Within r²SCAN, In$_{2}$MnSe$_{6}$Zr$_{2}$ (space group #12) is found to have a heat of formation of -1.12 eV/atom. Within HSE06, AgOSeY (space group #166) is found to have an average electron effective mass of 0.34 mₑ. Within rVV10, a 2D sheet of NiO$_{8}$Pt$_{3}$ (space group #166) (thickness 1 layer) is found to have a VBM depth below vacuum of 7.40 eV. The (110) surface of La8PtAu2 (space group C2/m) (10.0 Å film) was studied in HSE12s, where its workfunction equals 2.76 eV. double perovskite La$_{2}$MgO$_{6}$Pt was studied in HSE06, where its a-axis lattice constant equals 5.560 Å, its b equals 5.652 Å, its lattice parameter c equals 9.657 Å, its D$_{calc}$ equals 7.943 g cm⁻³, its average nearest-neighbor distance equals 2.092 Å and its conventional unit-cell parameter β equals 125.2 °. In the lab, La2MgO6Pt (P21/c) shows a = 5.592, b = 5.628 Å (diffraction, on the paper's own axes). Within HSE12, AlCTa$_{2}$ MAX phase is found to have a D(E) averaged from about 0.4 eV below to about 0.4 eV above E$_{F}$ of 0.235 states/eV per atom. A 2D sheet of I$_{2}$SSb$_{2}$Se (space group #6) (2 ML) was studied in rVV10, where its cleavage energy E$_{cl}$ equals 0.30 J m⁻². NbRu$_{4}$Ta$_{3}$ (space group #123) was studied in OFR2 (remark: doubtful: it includes the strain energy of another functional's geometry), where its heat of formation equals -0.28 eV/atom.